Computed values

Within r2SCAN, neutral helium at an interstitial site in SrBPO₅ (strontium borophosphate) [P3₁21] (24 atoms per supercell, pure elements as reference) is found to have a formation energy E_f of 0.91 eV.

Hf₂AlC MAX phase [P6₃/mmc] was studied in r2SCAN, where its formation energy from the elements equals -0.80 eV/atom.

the (100) Li₂TlAsS₄ surface [I4̄2m] (thickness t = 9.9 Å) was studied in PBEsol, where its electron affinity χ equals 4.41 eV.

Within r2SCAN, IrPdZnSn [I4̄m2] is found to have a N(E) within ~0.2 eV of EF of 0.315 states/eV per atom and an average vF of 7.679 10⁵ m/s.

Within PBEsol, the (100) CoPt₂Ni surface [I4/mmm] (thickness t = 3.8 Å) is found to have a total magnetic moment per atom of 0.95 Bohr magnetons per atom.

Within r2SCAN, Ca substituting for Na in Fr2NaRhF6 [Fm-3m] (1 in 4) is found to have a calculated widest gap in the density of states around EF of 1.368 eV and a calculated highest occupied to lowest unoccupied eigenvalue gap of 0.000 eV.

Within HSE06+D3(BJ), a substitutional bismuth impurity at the indium site (site 1 of 2) in In₃Te₄ [R3̄m] (1 in every 12 substituted) (remark: doubtful: it includes the strain energy of another functional's geometry) is found to have a substitution energy of 0.67 eV.

Within r2SCAN, the (010) surface of YGe2NbO6 [Amm2] (6.2 Å film) is found to have an IP of 6.50 eV.

the (101) FeCu₂Al₄ surface [I4/mmm] (thickness t = 7.6 Å) was studied in PBEsol, where its calculated VBM–CBM gap equals 0.00 eV.

Within HSE06, paramontroseite vanadium dioxide (remark: doubtful) is found to have a calculated VBM–CBM gap of 0.83 eV. In the lab, VO2 (P21/c) shows an optical gap of 0.6 eV (threshold of d-d transitions, optical absorption).

ordered Hf₁.₅Ti₀.₅IrAl₈ [I4mm] was studied in r2SCAN, where its volume per atom equals 16.6 Å³ per atom.

the (110) Heusler HfNi₂Sn surface (thickness t = 11.0 Å) was studied in PBEsol, where its work function equals 4.26 eV.

Within rev-vdW-DF2, rock salt tin(II) telluride [Fm3̄m] is found to have a shear modulus (VRH average) of 28.83 GPa, a Hill Young's modulus EH of 70.17 GPa and a ν_VRH of 0.217. When it is measured, the shear modulus is 19.7 GPa (ultrasonic pulse echo), the Young's modulus is 51.2 GPa (ultrasonic pulse echo) and the Poisson's ratio is 0.267 (isotropic average of measured elastic constants).

Within r2SCAN, Hf₆Sn₂Ge [P6̄2m] is found to have a calculated VBM–CBM gap of 0.00 eV.

Within HSE06, the (001) surface plane of CuWO₄ (copper tungstate) [P2₁/c] (thickness t = 7.9 Å) (remark: not the ground state) is found to have an IP of 8.06 eV.

A substitutional lithium impurity at the copper site (site 1 of 2) in BaCu₃O₄ [Cmmm] (16.7% Li-doped) was studied in r2SCAN, where its lattice parameter a equals 5.473 angstrom, its b equals 10.96 angstrom, its unit-cell edge length c equals 3.941 angstrom, its mean dopant–neighbour distance over the 4 closest atoms equals 1.983 angstrom and its ΔV_atom/V_atom equals -1.115 %.

Within HSE06, the (010) surface of Hf4Zr2CN5 [C2/m] (4.8 Å film) is found to have a calculated VBM–CBM gap of 0.00 eV.

Within r2SCAN, ScZr₂Zn₅ [I4/mmm] is found to have a lattice parameter a of 4.470 angstrom, a unit-cell edge length c of 13.63 angstrom, a density ρ of 6.759 g/cm3, an average nearest-neighbor distance of 2.750 angstrom and a smallest interatomic separation of 2.730 angstrom.

FePtCu [Imm2] was studied in AM05 (remark: doubtful: it includes the strain energy of another functional's geometry), where its formation energy from the elements equals -0.11 eV/atom.

Within LDA, InAlAsSb [Pmn21] (remark: doubtful: it includes the strain energy of another functional's geometry) is found to have a formation energy from the elements of -0.18 eV/atom.

A neutral missing silicon atom (next to 5 Ge, 1 Nb, 4 Si and 4 Ti) in Ti₃NbGe₅Si₃ [P2] (36 atoms per supercell, pure elements as reference) was studied in PBEsol, where its formation energy E_f equals 2.36 eV.

Pb₇Ge₅O₁₆ [Pm] was studied in PBEsol (remark: doubtful), where its hole conductivity effective mass (directional harmonic mean) equals 1.081 m_0.

A neutral V-on-Ru antisite in TiV2Ru [F-43m] (32-atom cell, from the pure elements) was studied in rev-vdW-DF2 (remark: doubtful: it includes the strain energy of another functional's geometry), where its formation energy E_f equals 1.14 eV.

Within PBEsol, GeTiO₄ [Pmmm] is found to have a hole conductivity effective mass (directional harmonic mean) of 1.680 m_0.